First-principles data

compound; symmetry; system; functional; remark; result; experiment
tantalum iridium silicide (TaIrSi); #216; -; MN12-L; -; me* 0.26 mₑ; -
Bi2Sn3P6; R3m; -; SevenNet-l3i5 (machine-learned potential); -; V/N 23.1 Å^3/atom; -
lanthanum rhodium gold carbide (La2RhAuC); #123; -; HSE06 hybrid DFT; -; V/N 22.1 Å^3/atom; -
γ′-GaSe; -; (0001)-plane biaxial strain: -1.5%; DFT-LDA; -; theoretical lowest direct band-gap energy E_dir 1.024 eV; unstrained GaSe (phase not stated): smallest direct gap 2.13 eV (single crystal, 10 K, direct, at zone centre, n=1 exciton energy plus binding energy, excitonic reflection spectrum)
trirutile MgTa2O6; -; (001)-plane biaxial strain: -1.5%; PET-OMat-S+D3(BJ) (machine-learned potential); -; V/N 11.3 Å^3/atom; unstrained MgTa2O6 (P42/mnm): volume 11.38 Å³/atom (diffraction)
TiNb; Pm-3m; -; DFT-LDA; -; theoretical band gap 0.00 eV; -
calcium zinc nitride (CaZnN); #131; -; HSE06 hybrid DFT; -; lowest zone-center optical phonon frequency (negative if imaginary) 83.36 cm-1; -
barium copper oxide (BaCu3O4); #65; (010)-plane biaxial strain: +2%; HSE06 hybrid DFT; doubtful; net magnetization 0.12 μB per atom; -